r²SCAN+D3(BJ)-ATM run on As4GaIn3 (#38), neutral arsenic vacancy (next to 2 Ga and 2 In), 32 atoms per supercell finished: computed widest band gap in the vicinity of the Fermi level = 0.335 eV, computed HOMO-LUMO gap = 0.000 eV [experimental value: undoped In0.75Ga0.25As (alloy, F-43m): band gap = 0.57 eV (12 K, band-to-band photoluminescence peak)]
DFT-LDA run on MoSe4W (#187), neutral molybdenum vacancy, 24 atoms per supercell finished: computed widest band gap in the vicinity of the Fermi level = 0.210 eV, computed HOMO-LUMO gap = 0.000 eV [experimental value: Mo0.5W0.5Se2 (monolayer, P63/mmc): optical gap = 1.65 eV (monolayer, 12 K, photoluminescence)]
HSE06@PBE run on AlAs2Ga4P3 (#8) finished: computed widest band gap in the vicinity of the Fermi level = 1.858 eV, computed HOMO-LUMO gap = 1.858 eV
rSCAN run on HfO8Zr3 (#25), antimony atom occupying a zirconium lattice site (site 1 of 2), substitution level 1/6 finished: computed widest band gap in the vicinity of the Fermi level = 2.100 eV, computed HOMO-LUMO gap = 0.247 eV
AM05 run on rocksalt PbS finished: computed widest band gap in the vicinity of the Fermi level = 0.425 eV, computed HOMO-LUMO gap = 0.425 eV [experimental value: band gap = 0.41 eV (powder, diffuse reflectance)]
HSE06 hybrid DFT run on O8ScTa2Y (#3) finished: computed widest band gap in the vicinity of the Fermi level = 5.888 eV, computed HOMO-LUMO gap = 5.888 eV
r²SCANh run on wurtzite AlN (P63mc), Pb substituting for Al, under +1% of biaxial strain in the (0001) plane, 6.25% Pb finished: computed widest band gap in the vicinity of the Fermi level = 2.330 eV, computed HOMO-LUMO gap = 1.004 eV, net spin magnetisation per cell = 0.999 μ_B, highest spin magnetic moment among all atomic sites = 0.190 μ_B [experimental value: undoped AlN (hexagonal, P63mc): band gap = 5.9 eV (293 K)]
r2SCAN meta-GGA run on MgO3Zn2 (#4), neutral oxygen vacancy (next to 3 Mg and 1 Zn), 24 atoms per supercell finished: computed widest band gap in the vicinity of the Fermi level = 1.577 eV, computed HOMO-LUMO gap = 1.577 eV [experimental value: MgO3Zn2 (alloy, P63mc): band gap = 3.99 eV (film, optical transmission)]